Calculated properties

wurtzite ZnO / PBEsol / harmonic average of the effective mass of holes over crystal directions: 0.409 m_e / VRH shear modulus G: 39.45 GPa / modulus of elasticity (Hill average): 108.6 GPa / c11: 203.1 GPa / c12: 126.7 GPa [measured: hole mass = 0.59 m_e (wurtzite, single value), shear modulus = 44.3 GPa, Young's modulus = 125 GPa (ceramic, approximate, extrapolated to zero porosity, ultrasonic velocity), C11 = 210 GPa (single crystal), C12 = 121.1 GPa (single crystal, 300 K)]
chalcopyrite GaAlN₂ / PBEsol / harmonic average of the effective mass of holes over crystal directions: 0.532 m_e / VRH shear modulus G: 112.4 GPa / modulus of elasticity (Hill average): 282.8 GPa / c11: 278.3 GPa / c12: 152.4 GPa
Ag₂PtCl₆ (Fm3̄m, No. 225) / r2SCAN / harmonic average of the effective mass of holes over crystal directions: 1.718 m_e
Ca₂PI (R3̄m, No. 166) / LDA / harmonic average of the effective mass of holes over crystal directions: 0.628 m_e
3C-SiC (F4̄3m, No. 216), +2.4% strain applied along the [110] axis / LDA / harmonic average of the effective mass of holes over crystal directions: 0.500 m_e / strain energy per atom: 8.132 meV per atom / uniaxial stress σ (positive in tension): 10.57 GPa [measured: unstrained SiC (3C, F-43m): hole mass = 0.45 m_e]
MgO (Fm3̄m, No. 225) / PBEsol / harmonic average of the effective mass of holes over crystal directions: 0.842 m_e / VRH shear modulus G: 124.9 GPa / modulus of elasticity (Hill average): 296.4 GPa / c11: 291.9 GPa / c12: 90.32 GPa [measured: shear modulus = 129.4 GPa (periclase, 298 K, Voigt-Reuss-Hill average), Young's modulus = 300 GPa (cubic, polycrystal, 293 K), C11 = 289 GPa (single crystal, 293 K), C12 = 95 GPa (periclase, single crystal)]
CaCN₂ (R3̄m, No. 166), under 2 GPa / r2SCAN / harmonic average of the effective mass of holes over crystal directions: 0.844 m_e
GaBAsSb (R3m, No. 160) / PBEsol / harmonic average of the effective mass of holes over crystal directions: 0.149 m_e / VRH shear modulus G: 58.28 GPa / modulus of elasticity (Hill average): 141.7 GPa / c11: 169.1 GPa / c12: 42.16 GPa
CdGeN₂ (R3̄m, No. 166), in the ZnGeN₂ lattice / PBE+rVV10L+U / harmonic average of the effective mass of holes over crystal directions: 0.556 m_e
cubic antiperovskite Ca₃NSb, -1% equibiaxial strain in (111) / r2SCAN / harmonic average of the effective mass of holes over crystal directions: 0.206 m_e / strain energy per atom: 2.115 meV per atom / mean in-plane stress σ∥ (positive = tensile): -1.510 GPa
Sc₂InN₃ (I4/mmm, No. 139), +1.5% equibiaxial strain in (001) / LDA (remark: doubtful) / harmonic average of the effective mass of holes over crystal directions: 0.388 m_e
B₂AsSb (R3m, No. 160), +3% uniaxial deformation along [0001], cell otherwise fixed / LDA / harmonic average of the effective mass of holes over crystal directions: 0.240 m_e / strain energy per atom: 12.23 meV per atom / uniaxial stress σ (positive in tension): 8.267 GPa
NaTlO₂ (R3̄m, No. 166), under 4.5 GPa / WC / harmonic average of the effective mass of holes over crystal directions: 1.070 m_e
BAs (P6̄m2, No. 187) / LDA (remark: doubtful) / harmonic average of the effective mass of holes over crystal directions: 0.292 m_e
NaLi₂P (Fm3̄m, No. 225) / LDA / harmonic average of the effective mass of holes over crystal directions: 0.353 m_e / VRH shear modulus G: 33.14 GPa / modulus of elasticity (Hill average): 79.63 GPa / c11: 79.87 GPa / c12: 26.74 GPa
zinc blende SiGe (F4̄3m, No. 216), under 2 GPa / optB86b-vdW / harmonic average of the effective mass of holes over crystal directions: 0.152 m_e
zinc blende InP, +2.4% strain applied along the [110] axis / PBE+D3 / harmonic average of the effective mass of holes over crystal directions: 0.114 m_e [measured: unstrained InP (sphalerite, F-43m): hole mass = 0.4 m_e]
rock-salt RbF (Fm-3m), at 2 GPa / PBEsol (remark: doubtful) / harmonic average of the effective mass of holes over crystal directions: 2.345 m_e
InAl₃Sb₂As₂ (P4̄m2, No. 115) / PBEsol / harmonic average of the effective mass of holes over crystal directions: 0.145 m_e / VRH shear modulus G: 30.32 GPa / modulus of elasticity (Hill average): 77.51 GPa / c11: 105.3 GPa / c12: 25.66 GPa
Ag2AlInTe4 (I-4) / r2SCAN+rVV10 / harmonic average of the effective mass of holes over crystal directions: 0.256 m_e
MgZnO2 (P-4m2), +1.6% biaxial strain in the (100) plane, other dimensions held / r2SCAN / harmonic average of the effective mass of holes over crystal directions: 0.904 m_e / strain energy per atom: 5.545 meV per atom / mean in-plane stress σ∥ (positive = tensile): 4.778 GPa
MgCd₂Se₃ (I4̄m2, No. 119) / LDA / harmonic average of the effective mass of holes over crystal directions: 0.259 m_e
NaCl-type BaS, -1% equibiaxial strain in (001) / PBE+D3 / harmonic average of the effective mass of holes over crystal directions: 0.546 m_e / strain energy per atom: 2.386 meV per atom / mean in-plane stress σ∥ (positive = tensile): -1.208 GPa
zinc blende CdTe / PBEsol+D3 / harmonic average of the effective mass of holes over crystal directions: 0.127 m_e [measured: hole mass = 0.72 mₑ (of the heavy hole)]
Zn₂STe (P4̄m2, No. 115), biaxially strained by +3.6% in the (001) plane, cell otherwise fixed / LDA / harmonic average of the effective mass of holes over crystal directions: 0.204 m_e / strain energy per atom: 25.39 meV per atom / mean in-plane stress σ∥ (positive = tensile): 4.583 GPa
BaSr₂Al₃Si₃H₃ (R3, No. 146) / LDA / harmonic average of the effective mass of holes over crystal directions: 0.535 m_e / VRH shear modulus G: 44.30 GPa / modulus of elasticity (Hill average): 105.7 GPa / maximum phonon frequency at Γ (simulation cell): 1212 1/cm / excess enthalpy over a mechanical mixture of P3m1 SrAlSiH and P3m1 BaAlSiH: 2.855 meV per atom / Poisson's ratio νH in the Hill approximation: 0.194
LiYS₂ (R3̄m, No. 166), in the LiYSe₂ lattice / r2SCAN+rVV10 / harmonic average of the effective mass of holes over crystal directions: 0.984 m_e
w-BN (P6₃mc, No. 186) / r2SCAN+D3(BJ) / harmonic average of the effective mass of holes over crystal directions: 0.667 m_e
half-Heusler TaFeSb / TPSS / harmonic average of the effective mass of holes over crystal directions: 0.929 m_e / VRH shear modulus G: 94.48 GPa / modulus of elasticity (Hill average): 242.6 GPa / c11: 348.5 GPa / c12: 106.6 GPa
Al₄SbAs₃ (P4̄3m, No. 215) / revPBE+D3(BJ) / harmonic average of the effective mass of holes over crystal directions: 0.214 m_e
Ga2AlP3 (P3m1) / PBE / harmonic average of the effective mass of holes over crystal directions: 0.234 m_e
NaSbN2 (R-3m) / PBEsol / harmonic average of the effective mass of holes over crystal directions: 1.733 m_e